| compound | symmetry | system | functional | remark | result | expt. |
|---|---|---|---|---|---|---|
| FeNiB2 | Amm2 | +2% uniaxial strain along [010] | GGA-PBEsol | - | mean atomic volume 7.8 A^3/atom | - |
| V$_4$GeSn$_3$ | P2/m | - | PET-OMat-S (machine-learned potential) | - | Hill shear modulus 31.46 GPa; VRH-averaged elastic modulus E 83.82 GPa; Poisson's ratio ν$_H$ in the Hill approximation 0.332; longitudinal sound velocity v$_l$ (polycrystalline) 4.350 km s⁻¹; transverse acoustic velocity v$_T$ in polycrystalline form 2.182 km s⁻¹; Θ$_D$ (elastic) 269.0 K | - |
| In$_8$N$_7$As | Fmm2 | - | HSE06 | - | computed VBM–CBM gap 0.00 eV | - |
| LuCu2Tl | Fm-3m | - | revPBE | - | electronic density of states near the Fermi level (within about 0.2 eV) 0.304 states/eV per atom; mean Fermi velocity ⟨v$_F$⟩ 7.958 10⁵ m/s | - |
| MoReS3Se | - | sheet, -1% biaxial strain in its plane | GGA-PBE | - | mean distance to the closest neighbouring atom 2.416 Å; thickness between the outermost atoms 3.475 Å; shortest Re–X distance (X in the first shell) 2.373 Å; d$_{max}$ from Re to its first coordination shell 2.519 Å | - |
| Sc2Ga2SiO8 | C2/m | - | GGA-PBEsol | - | electron band mass 0.47 m_e | - |
| PtSnWSe$_6$ | P3m1 | - | LDA | - | electronic density of states near the Fermi level (within about 0.2 eV) 0.195 states/eV per atom | - |
| MnSb2Se4 | C2/m | spins alternating (001) planes | rVV10 | - | mass per unit volume 5.445 g/cm³; mean distance to the closest neighbouring atom 2.687 Å | - |
| ReSTe | P-6m2 | - | r²SCAN | - | electronic density of states near the Fermi level (within about 0.2 eV) 0.813 states/eV per atom | - |
| Zn$_4$P$_3$ | R-3m | - | rev-vdW-DF2 | - | formation energy from the elements 0.11 eV per atom | - |
| wurtzite MgO | P6$_3$mc | biaxial ε$_∥$ = -2%, (10-10) plane | GW (G0W0@PBE) | - | computed smallest direct gap 5.601 eV | unstrained MgO (Fm-3m): band gap = 7.8 eV (direct) |
| Hg$_4$GaVO$_8$ | F222 | +3.6% shear deformation between [001] and [010] | vdW-DF-C09 | - | computed VBM–CBM gap 0.84 eV | - |
| PbSi$_7$C$_4$Ge$_4$ | P3m1 | - | GGA-PBEsol | - | formation energy from the elements 0.43 eV per atom | - |
| Sr$_3$Ti$_2$SnO$_9$ | P4/mmm | uniaxially strained by +1.2% along [100] | MACE-MPA-0 (machine-learned potential) | - | mean atomic volume 12.9 A^3/atom | - |
| alpha-Sn | - | uniaxially strained by -1.6% along [001] | LDA (VWN)+SOC | - | electronic density of states near the Fermi level (within about 0.2 eV) 0.105 states/eV per atom | - |
| Ba$_2$SrTi$_3$O$_9$ | P4mm | biaxial ε$_∥$ = +1.5%, (100) plane | GGA-PBEsol | - | strain energy 3.970 meV per atom; mean in-plane normal stress in the tension-positive convention 3.391 GPa | - |
| AlB$_7$N$_4$P$_4$ | Pmm2 | - | PBE+D3(BJ) | - | unit cell dimension a 5.875 Å; b 6.525 Å; lattice parameter c 5.110 Å; mass per unit volume 2.396 g/cm³; mean distance to the closest neighbouring atom 1.596 Å | - |
| VCl$_3$ | R-3 | at 4 GPa | PBE+D3(BJ) | - | ΔV/V$_0$ -12.00 % | - |
| GeSi$_4$C$_4$Sn | Imm2 | - | GFN1-xTB (tight binding) | - | mean atomic volume 13.2 A^3/atom | - |
| Sc$_2$GaAl$_3$N$_6$ | Cm | uniaxially strained by -1% along [001] | SevenNet-l3i5 (machine-learned potential) | - | mean atomic volume 12.0 A^3/atom | - |
| rutile GeO$_2$ | P4$_2$/mnm | uniaxially strained by +2% along [001] | rSCAN | - | electron band mass 0.24 m_e | - |
| BaCaF$_4$ | R-3m | biaxial ε$_∥$ = +1%, (0001) plane | GGA-PBE | - | unit cell dimension a 4.253 Å; lattice parameter c 40.31 Å; mass per unit volume 3.998 g/cm³; mean distance to the closest neighbouring atom 2.454 Å; shortest F–X distance (X in the first shell) 2.272 Å; d$_{max}$ from F to its first coordination shell 3.177 Å | - |
| HfZrSnS$_6$ | - | 2D sheet, biaxial strain ε$_∥$ = -1.2% | HSE06 | - | E$_{vac}$ − E$_{CBM}$ 5.63 eV | - |
| Ba2ZrTiO6 | Fm-3m | at 20 GPa | r2SCAN0 | - | computed VBM–CBM gap 5.20 eV | Ba2ZrTiO6 (alloy, Pm-3m) at ambient pressure: band gap = 3.3 eV (diffuse reflectance) |
| CrMoN$_2$ | P-6m2 | - | LDA | not the ground state | electronic density of states near the Fermi level (within about 0.2 eV) 0.717 states/eV per atom; mean Fermi velocity ⟨v$_F$⟩ 2.713 10⁵ m/s; spin polarization near the Fermi level 33.55 %; largest single-site spin moment (m$_{max}$) 0.742 μB | - |
| Ga$_7$CCl$_{12}$ | R-3 | - | LDA | - | electronic density of states near the Fermi level (within about 0.4 eV) 0.154 states/eV per atom | - |
| ZnGeN$_2$ | P3m1 | - | PET-OMAD-S+D3(BJ) (machine-learned potential) | - | mean atomic volume 11.3 A^3/atom | ZnGeN2 (Pna21): volume = 11.40 Å³/atom (diffraction) |
| CdZn$_4$SSe$_4$ | Imm2 | +1.2% shear deformation between [001] and [100] | GGA-PBE | - | orientationally averaged effective hole mass (harmonic average) 0.254 m_e | - |
| TaW2SnSe3S5 | P3m1 | +1.6% biaxial strain in the (0001) plane | vdW-DF-cx | doubtful: it includes the strain energy of another functional's geometry | strain energy 5.250 meV per atom | - |
| AgCuAs2S2 | Pmn2_1 | -3% biaxial (010) strain at constant perpendicular cell length | GGA-PBE | - | electronic density of states near the Fermi level (within about 0.4 eV) 0.084 states/eV per atom; strain energy 16.81 meV per atom; mean in-plane normal stress in the tension-positive convention -4.264 GPa | - |
| LaVO3 | Pnma | +1% biaxial strain in the (001) plane, other dimensions held | GGA-PBE | - | electronic density of states near the Fermi level (within about 0.4 eV) 0.499 states/eV per atom; spin polarization near the Fermi level 97.99 %; largest single-site spin moment (m$_{max}$) 1.770 μB; strain energy 2.358 meV per atom; mean in-plane normal stress in the tension-positive convention 3.441 GPa | unstrained LaVO3 (Pnma): ordered moment = 1.2 μB (for V) |
| Ag2NiF5 | C2/c | - | r²SCAN | - | largest single-site spin moment (m$_{max}$) 1.830 μB | - |